Simulation summary

tetragonal HgBa₂CuO₄ in P4/mmm, tetragonal, neutral mercury self-interstitial, 32-atom cell, from the pure elements; GGA-PBEsol; defect formation enthalpy ΔHf: 1.2 eV
(110) cubic cadmium telluride surface, 9.3 Å film; revPBE (remark: doubtful: it includes the strain energy of another functional's geometry); surface formation energy: 0.1 J/m2
cubic NiRu₃Si₈ in Pm-3m, cubic; r2SCAN meta-GGA (remark: doubtful); density of states within about 0.4 eV of the Fermi energy: 0.417 states/eV per atom
monoclinic In₄AlGaAs₆ in Cm, monoclinic; GGA-PBEsol (remark: doubtful: the gap is so narrow that the bands may be crossed or inverted); calculated Eg: 0.0 eV
cubic boron arsenide, substitutional antimony on the arsenic site, 1 in 16; HSE06@PBE; calculated widest band gap in the vicinity of the Fermi level: 1.766 eV; calculated highest occupied to lowest unoccupied eigenvalue gap: 1.766 eV [measured: undoped BAs (cubic, F-43m): band gap = 1.81 eV]
tetragonal CuZnS₂ in P-4m2, tetragonal, neutral vacancy on the zinc sublattice, 32-atom cell; DFT-LDA; density of states within about 0.4 eV of the Fermi energy: 0.634 states/eV per atom
(010) orthorhombic ordered W₀.₅Mo₀.₅Si₂ surface in Cmmm, orthorhombic, 3.9 Å film; RPBE; vacuum work function: 4.4 eV
rhombohedral ScInAlGaO₆ in R3, rhombohedral; LAK; ΔH_mix relative to ScInAl₂O₆ (R3) and ScInGa₂O₆ (R3): 7.070 meV atom⁻¹
LaAlO3 in I4/mcm; DFT-LDA; calculated Eg: 3.3 eV [measured: LaAlO3 (amorphous): band gap = 5.6 eV]
orthorhombic Ti₃Co₂PtGeSi₂ in Amm2, orthorhombic; GGA-PBE; ΔEf: -0.7 eV/atom
α-Sn in Fd-3m; WC; V/N: 35 A^3/atom [measured: volume = 34.19 Å³/atom (diffraction)]
tetragonal Na₄MgTe₂BrCl in I4mm, tetragonal; GGA-PBE; harmonic mean of the directional hole effective masses: 0.536 m₀; Hill-averaged shear modulus GH: 11.79 GPa; Young's modulus (Voigt–Reuss–Hill average): 29.33 GPa; highest Γ-point phonon frequency of the simulation cell: 265.9 cm-1